First-principles data

ZrNbSn (I4/mmm), (110) in-plane biaxial strain of +1% by r2SCAN meta-GGA → average DOS within approximately ±0.2 eV of the Fermi level 0.532 states/eV per atom, strain energy per atom 4.210 meV/atom, average in-plane stress (σ<sub>xx</sub> + σ<sub>yy</sub>)/2 (tensile > 0) 3.091 GPa
wurtzite zinc(II) oxide, (11-20) in-plane biaxial strain of +0.8% by GGA-PBEsol → average volume per atom 11.9 Å3/atom [lab value: unstrained ZnO (P63mc): volume 11.90 Å³/atom (293 K, diffraction)]
Ti2TaAl3 (P2/m) by DFT-LDA → calculated energy gap 0.00 eV
1T-chromium disulfide by HSE12 → maximum atom-resolved spin moment 2.860 μ_B
BaPd<sub>2</sub>Si (R-3m) by SevenNet-l3i5 (machine-learned potential) → E<sub>form</sub> -0.68 eV/atom
PdNiSi<sub>2</sub> (Pmn2<sub>1</sub>), lattice parameters set to CoNiSi<sub>2</sub> values by optB86b-vdW → average DOS within approximately ±0.2 eV of the Fermi level 0.266 states/eV per atom
Au<sub>3</sub>AgZn<sub>2</sub> (P4/mmm) by GGA-PBEsol → calculated energy gap 0.00 eV
ZnTl<sub>2</sub>Se<sub>4</sub> (P-42m) by GGA-PBEsol (remark: without LO-TO splitting) → highest phonon wavenumber at q = 0 (without LO–TO splitting) 205 1/cm
CsLiCdS<sub>2</sub> (I-4m2) by MACE-MPA-0+D3(BJ) (machine-learned potential) → bulk elastic modulus 24 GPa
Pb<sub>2</sub>Sb<sub>2</sub>O<sub>4</sub>BrCl (Amm2), +1.6% [001] uniaxial strain, lateral dimensions fixed by GGA-PBEsol → static k value 28.7
Y<sub>4</sub>GaN<sub>5</sub> (Immm), lattice parameters set to Sc<sub>4</sub>GaN<sub>5</sub> values by HSE06 hybrid DFT (remark: without LO-TO splitting) → highest phonon wavenumber at q = 0 (without LO–TO splitting) 783 1/cm
MgPd<sub>4</sub>Zn<sub>2</sub>Ga (P4/mmm) by HSE06 hybrid DFT → average DOS within approximately ±0.2 eV of the Fermi level 0.236 states/eV per atom
high-pressure clinoenstatite (magnesium metasilicate) by HSE06 hybrid DFT → minimum optical phonon frequency ω<sub>min</sub> at the Γ point (imaginary modes negative) 158.1 1/cm
MgSc<sub>2</sub>Pd<sub>3</sub> (P4/mmm), +3.6% [110] uniaxial strain, lateral dimensions fixed by GGA-PBEsol (remark: doubtful) → average DOS within approximately ±0.2 eV of the Fermi level 0.503 states/eV per atom
SrMgCu2Zn2 (P-3m1), on the lattice of SrMgAu2Zn2 by HSE06 hybrid DFT → calculated energy gap 0.00 eV
Cd<sub>2</sub>HgZnSe<sub>3</sub>S (Pmm2), (001) in-plane biaxial strain of +1.2% by M06-SX → calculated min. direct gap 1.302 eV
ZrRuNiMg (F-43m) by GGA-PBEsol (remark: without LO-TO splitting) → highest phonon wavenumber at q = 0 (without LO–TO splitting) 307 1/cm
HgP2 (Pna21), -0.75% uniaxial strain along [001] by GGA-PBEsol → average volume per atom 22.5 Å3/atom
Li4NCl (R-3m), +0.5% biaxial strain in the (0001) plane by GGA-PBEsol → strain energy per atom 0.209 meV/atom, average in-plane stress (σ<sub>xx</sub> + σ<sub>yy</sub>)/2 (tensile > 0) 0.565 GPa
NbAu (Cmme) by r2SCAN meta-GGA → E<sub>form</sub> -0.15 eV/atom
BaTaN<sub>3</sub> (Cmcm) by GGA-PBEsol → frequency of the highest optical mode at Γ in the computed cell 1156 1/cm
ZrSe<sub>2</sub>I<sub>2</sub> (C2/m), (001) in-plane biaxial strain of -1% by rVV10 (remark: without LO-TO splitting) → highest phonon wavenumber at q = 0 (without LO–TO splitting) 293 1/cm
YZrB<sub>4</sub> (P6/mmm), superlattice period 2 + 2 by MACE-MPA-0 (machine-learned potential) → average volume per atom 11.1 Å3/atom
Cs<sub>4</sub>AuI<sub>2</sub>Cl (P2/m) by SevenNet-l3i5+D3(BJ) (machine-learned potential) → θ<sub>D</sub> from the mean sound velocity 85.83 K